Computed values

| Crystal | Symmetry | Case | Theory | Result | experiment |
|---|---|---|---|---|---|
| Al3In3P5Sb | P3m1 | - | GGA-PBEsol | average volume per atom 24.1 Å3/atom | - |
| GeHfO3 | R3m | - | rSCAN | formation enthalpy -2.67 eV/atom | - |
| C6H2F4 | P21/c | at 2 GPa | PET-OMat-S+D3(BJ) (machine-learned potential) | min. optical phonon freq. at Γ (imag. as negative) 66.72 1/cm | - |
| SnGe4SiN8 | Pm | +3.6% shear strain between [100] and [010] | MACE-MPA-0+D3(BJ) (machine-learned potential) | ΔE vs. the undeformed cell 2.228 meV/atom; shearing stress (τ) 1.545 GPa | - |
| Al6C3N2 | R-3m | +1% uniaxial strain along [1-100], other dimensions held | HSE06 hybrid DFT | calculated band gap Eg 0.32 eV | - |
| C10H8 | P21/c | at 0.5 GPa | rVV10 | average volume per atom 8.9 Å3/atom | C10H8 (P21/c) at ambient pressure: volume 9.51 Å³/atom (293 K, diffraction) |
| Co2NiCu4 | P1 | on the lattice of Co2PtCu4 | r2SCAN meta-GGA | avg. NN distance rNN 2.520 Å; average of the 12 shortest interatomic distances from the Ni site 2.570 Å | - |
| Bi2SbS2 | C2/m | on the lattice of Bi2AsS2 | HSE06 hybrid DFT | calculated band gap Eg 0.36 eV | - |